| compound | space group | case | functional | remark | result | experiment |
|---|---|---|---|---|---|---|
| TiZnAl6 | P4/mmm | - | r²SCAN | - | mean atomic volume 15.7 Å^3/atom | - |
| monoclinic Hg$_2$Cd$_2$GeS$_6$ | Cc | - | r2SCAN+rVV10 | - | incompressibility 44 GPa | - |
| monoclinic Pb$_4$Sn$_2$TaSbO$_{13}$ (100) surface | C2 | - | r²SCAN | - | surface energy γ 0.93 J m⁻² | - |
| Ni2VO4F | P21/c | - | r2SCAN+U | - | ΔE$_f$ -1.94 eV per atom | - |
| CoSbS | P213 | - | r2SCAN+rVV10 | - | G-modulus 96 GPa; tensile modulus 229 GPa | - |
| rhombohedral Ba$_8$Bi$_{10}$O$_{27}$ (12$\bar{3}$2) surface | R$\bar{3}$ | - | r²SCAN | perhaps lowered by a distortion | surface energy γ 0.43 J m⁻² | - |
| cubic molybdenum(IV) oxide (MoO$_2$) | Fm$\bar{3}$m | - | r2SCAN+U | - | mean atomic volume 10.0 Å^3/atom | MoO2 (P21/c): volume 10.96 Å³/atom (diffraction) |
| YZr2TaO8 | P2/c | (21-1) surface | r²SCAN | - | ionization energy 6.70 eV | - |
| tetragonal Dy$_2$Pd$_2$Pb | P4/mbm | - | r²SCAN | - | room-temperature resistivity 27.3 μΩ·cm | - |
| orthorhombic Sc$_5$Pt$_2$Au$_3$PbSn$_2$Bi$_2$ | Imm2 | temperature: 300, bands: hse06, carriers: holes, doping: 19 | AMSET without the carriers' screening of phonons (r2SCAN's bands fitted to HSE06's, with spin-orbit coupling) | - | hole mobility at 300 K (AMSET) 832 cm²/(V s); AMSET-calculated p-type mobility at 300 K along the axis with the second-highest mobility 813 cm²/(V s); fraction of hole scattering due to polar phonons in the pure crystal at 300 K 90 %; hole POP scattering rate at 300 K (undoped crystal) 5.1 per ps; hole mobility at p = 10¹⁹ cm⁻³ and 300 K (AMSET) 385 cm²/(V s); AMSET-predicted p-type electrical conductivity at a carrier density of 10¹⁹ cm⁻³ and T = 300 K 617 S/cm | - |
| orthorhombic InAl$_3$As$_4$ (230) surface | Pmn2$_1$ | - | r2SCAN+rVV10 | - | surface energy γ 0.83 J m⁻² | - |
| Cu3Al | I4/mmm | - | r²SCAN | - | G-modulus 44 GPa; tensile modulus 120 GPa | Cu3Al (bcc, Im-3m): Young's modulus 81.4 GPa (polycrystal, 873 K) |
| triclinic MgCd$_7$Te$_{16}$ | P$\bar{1}$ | - | r2SCAN+rVV10 | - | lattice contribution to the thermal conductivity at 300 K, maximized over direction (Boltzmann equation, r2SCAN functional) 0.77 W/mK | - |
| rhombohedral CoBe$_8$Ga | R$\bar{3}$m | spin-orbit: if heavy | r²SCAN | - | r2SCAN square-wire resistivity ρ (w = 8 nm, T = 300 K, any SOC correction included) 42.5 μΩ·cm | - |
| Po3Se4 | R-3m | - | r2SCAN+rVV10 | - | magnetic moment 0.00 μB/atom | - |
| tetragonal Cd$_2$AsI | P$\bar{4}$m2 | - | r2SCAN+rVV10 | - | magnetic moment 0.00 μB/atom | - |
| titanium(IV) oxide-II | - | - | HSE06, on the structure from r2SCANh | - | ion-clamped dielectric constant from the HSE06 hybrid functional 5.91 | TiO2 (rutile, P42/mnm): electronic permittivity 7.37 (weighted mean over directions) |
| chalcopyrite magnesium silicon nitride | I$\bar{4}$2d | - | GW (G0W0 from r2SCAN) | - | computed E$_g$ 5.52 eV | MgSiN2 (wurtzite-type superstructure, orthorhombic, Pna21): band gap 5.6 eV (powder, X-ray absorption and emission spectroscopy) |
| CsMoF4 | P21/c | - | HSE06 | - | computed minimum direct band gap 4.04 eV | - |
| tetragonal LaPaO$_4$ | P4/mmm | temperature: 300 | r²SCAN | - | lattice contribution to the thermal conductivity at 300 K, maximized over direction (Boltzmann equation, r2SCAN functional) 5.36 W/mK; isotopically pure average lattice thermal conductivity at 300 K (r2SCAN, BTE) 4.78 W/mK; 4ph scattering rate Γ$_{4ph}$ normalised by the total rate for heat-carrying modes at 300 K (BTE with r2SCAN force constants) 9.7 %; phonon mean free path at 50% cumulative lattice thermal conductivity at 300 K (BTE, r2SCAN) 4.0 nm; κ$_L$ along a at 300 K (BTE, r2SCAN) 5.36 W/mK; component of the lattice thermal conductivity tensor along b at 300 K (DFT-r2SCAN, BTE) 5.36 W/mK | - |
| tetragonal HfNb$_3$Zn | P4mm | - | r²SCAN | - | magnetic moment 0.00 μB/atom | - |
| hexagonal Sc$_3$P$_2$S | P6$_3$/mmc | - | PBEsol | - | phonon-limited resistivity along the most conductive direction at 300 K 11.50 μΩ·cm; ρ$_{max}$/ρ$_{min}$ over crystal directions 9.85; electron-phonon resistivity at 77 K in the Ziman approximation 1.34 μΩ·cm; phonon-limited TCR at 300 K 0.410 % per K; τ$_{Drude}$(300 K) 25.4 fs; plasma frequency (PBEsol) 3.43 eV | - |
| rhombohedral Ca$_2$Mg$_3$In | R$\bar{3}$m | - | r²SCAN | - | crystal density 2.73 g cm⁻³; E$_{compound}$ − E$_{competing}$ phases 18 meV per atom; cohesive energy 2.22 eV per atom; density of states at the Fermi energy 0.59 per eV per atom | - |
| monoclinic GeAsPo$_3$ | P2$_1$/m | - | r²SCAN | - | mean atomic volume 31.8 Å^3/atom | - |
| HfO2 | P42/nmc | - | a calculation of effective masses (r2SCAN on HSE06's structure, without spin-orbit coupling) | - | electron effective mass in the lightest direction 0.88 mₑ; effective electron mass m$_n$* in the direction of largest mass 1.20 mₑ; electron density-of-states effective mass 1.13 mₑ; vertical energy gap from the conduction band edge to the next band up 0.03 eV; smallest vertical gap to the next band up among states near the conduction band edge 0.00 eV; splitting between the spin-up and spin-down conduction band minima 0.00 eV | - |
| tetragonal SrPtH$_4$ | I4/mcm | - | r2SCAN+rVV10 | - | mean atomic volume 12.1 Å^3/atom | - |
| hexagonal Zr$_2$BeBN | P6$_3$/mmc | - | r²SCAN | - | minimum over directions of the r2SCAN phonon-limited resistivity ρ at 300 K 12.83 μΩ·cm | - |
| hexagonal Mn$_2$Os$_3$C | P$\bar{6}$m2 | - | r²SCAN | - | crystal density 16.02 g cm⁻³; E$_{compound}$ − E$_{competing}$ phases 156 meV per atom; cohesive energy 6.32 eV per atom; density of states at the Fermi energy 0.56 per eV per atom | - |
| YSi3O | P-3m1 | (0001) surface | r²SCAN | - | surface energy γ 1.03 J m⁻² | - |
| rhombohedral scandium carbodiimide (Sc$_2$(CN$_2$)$_3$) | R$\bar{3}$c | - | r²SCAN | - | crystal density 2.35 g cm⁻³; E$_{compound}$ − E$_{competing}$ phases -66 meV per atom; cohesive energy 6.29 eV per atom | - |
| tetragonal TiNb$_4$W$_2$Zn | P4mm | - | r²SCAN | - | magnetic moment 0.00 μB/atom | - |
| tetragonal Be$_3$Hf$_2$O$_7$ | P$\bar{4}$2$_1$m | - | r²SCAN | - | mean atomic volume 9.1 Å^3/atom | - |